According to DFT-PBEsol, AgIn3Sb3 (I4mm) (at 6 GPa) has a volume of 22.5 Å³/atom.
According to rVV10, IrMn (P4/mmm) has a net moment of 0.00 μB/atom.
At the rev-vdW-DF2 level, Se3TeTi2 (P3m1) (in the Mo2Se3Te lattice) shows a density of states within about 0.2 eV of the Fermi level of 0.687 states/eV per atom.
According to AM05, Ba4Br10Ge (I4/m) has a volume of 34.8 Å³/atom.
According to MGGAC, cesium uranyl tetrachloride (Cs2UO2Cl4) (C2/m) (+2.25% (001) biaxial strain, out-of-plane dimension fixed) (remark: doubtful) has a hole mass (harmonic mean over directions) of 5.877 m_e.
According to evGW0@r2SCAN, gold trichloride (AuCl3) (P2_1/c) has a calculated band gap of 4.05 eV.
According to DFT-HSE06, Rb2TlPO4 (Imm2) (on the lattice of K2TlPO4) has a calculated smallest direct gap of 5.351 eV and a median energy of the optical transitions of 11.91 eV.
According to SevenNet-0 (machine-learned potential), Ag4Cu3Ni (C2/m) (remark: without LO-TO splitting) has a top optical phonon of 227 cm-1.
At the LAK level, MgPtRhSc (F-43m) shows a density of states within about 0.4 eV of the Fermi level of 0.462 states/eV per atom.
According to DFT-r2SCAN, Al6Cu3Pt (P3m1) (under biaxial strain of +1.2% in the (0001) plane) has a volume of 15.3 Å³/atom.
According to DFT-HSE06, seifertite (SiO2) (Pbcn) has a bulk modulus of 333 GPa. In the lab, SiO2 (rutile type, P42/mnm) shows a bulk modulus of 313 GPa (single crystal, single-crystal XRD compression).
At the DFT-r2SCAN level, AgNi7 (Fm-3m) shows an energy of formation of 0.18 eV/atom.
According to PET-OMat-S (machine-learned potential), BiGdPd (P4/nmm) has a volume of 27.7 Å³/atom.
At the DFT-HSE06 level, K3AlF6 (Fm-3m) shows a lattice constant a of 8.622 Å, a density of 2.677 g/cm³, a mean distance to the nearest neighbour of 2.133 Å, a shortest distance from F to its first shell of neighbours of 1.813 Å and a longest distance from F to its first shell of neighbours of 1.813 Å.
According to DFT-PBEsol, Y5NiTe4 (I4/m) (on the lattice of Y5NiSe4) has an elastic constant C33 of 305.6 GPa, an elastic constant C44 of 21.99 GPa, a Poisson's ratio (Hill average) of 0.335, a longitudinal speed of sound in a polycrystal of 5.074 km/s, a transverse speed of sound in a polycrystal of 2.526 km/s and an elastic Debye temperature of 297.6 K.
At the GW (G0W0 from r2SCAN) level, MgHg4Zn3Te8 (P3m1) shows a calculated smallest direct gap of 0.880 eV.